Simulation summary

Q: What does GGA-PBEsol give for Ni2Nb (Fd-3m)?
A: The volume is 12.5 Å³ per atom.

Task: estimate the HSE result for SiGe (P21) (2 + 2 superlattice).
Answer: volume 19.3 Å³ per atom

Q: What does r2SCAN+rVV10 give for Ni2CoFeZr2Hf2 (Amm2) (2 + 2 superlattice)?
A: The volume is 15.8 Å³ per atom.

Task: estimate the GGA-PBEsol result for LiMgYAg (Pmm2) (2 + 2 superlattice).
Answer: volume 21.0 Å³ per atom

Q: What does GGA-PBEsol give for Ru2CdP (Cmcm)?
A: The volume is 15.0 Å³ per atom.

Task: estimate the GGA-PBEsol result for Sc6AsPS4 (Pmmn) (2 + 2 superlattice).
Answer: volume 17.8 Å³ per atom

Task: estimate the r2SCAN-L result for RhMn3Ti4 (P4/mmm).
Answer: volume 13.5 Å³ per atom

Q: What does HSE give for Ti3Al (P63/mmc)?
A: The volume is 16.4 Å³ per atom.
Experimentally, it has a volume of 16.72 Å³/atom (300 K, diffraction).

Task: estimate the MACE-MPA-0 (machine-learned potential) result for CoTaZr (Fmmm).
Answer: volume 16.8 Å³ per atom

Q: What does GGA-PBEsol give for GaZnNi (P42/mmc)?
A: The volume is 14.6 Å³ per atom.

Q: What does r²SCAN give for Ag4FeHf (F-43m)?
A: The volume is 17.9 Å³ per atom.

Task: estimate the r²SCAN result for CuNiZn2Ge (P2/m) (1 + 1 superlattice).
Answer: volume 13.9 Å³ per atom